| Formula | Space group | experiment | Method | Remark | V/N [Å³/atom] |
|---|---|---|---|---|---|
| Se | C2, #5 | Se (P21/c): volume = 30.13 Å³/atom (diffraction) | PBEsol+D3(BJ) | doubtful: it relaxed to a cell whose proportions differ from the given one's by over 8% | 22.4 |
| hafnium niobium nitride (HfNb5N6) | C2/m, #12 | - | SevenNet-0 (machine-learned potential) | - | 11.1 |
| CsRb3 | Fm-3m | - | PBEsol | - | 90.9 |
| scandium gallium nitride (Sc3Ga2N5) | C2/m, #12 | - | SevenNet-0 (machine-learned potential) | - | 10.8 |
| SO6I2 | C2/c, #15 | - | LDA | - | 15.0 |
| ScInAlN3 | P3m1 | - | PET-OMAD-S (machine-learned potential) | - | 10.7 |
| aluminum indium antimonide (Al3InSb4) | P-43m, #215 | - | PET-OMAD-S (machine-learned potential) | - | 30.3 |
| Ta | Im-3m | volume = 18.06 Å³/atom (diffraction) | PBE | - | 18.3 |